Computed values

compound & symmetry & system & method & result & lab value \\
\hline
rocksalt LaAs & No. 225 & - & DFT-PBE & ΔE$_{f}$ -1.57 eV per atom & formation enthalpy = -73 kcal/mol (NaCl structure) \\
2H-GaP & - & uniaxially strained by +1.2% along [11$\bar{2}$0] & PET-OMAD-S (machine-learned potential) & volume 20.2 A^3/atom & unstrained GaP (F-43m): volume = 20.24 Å³/atom (diffraction) \\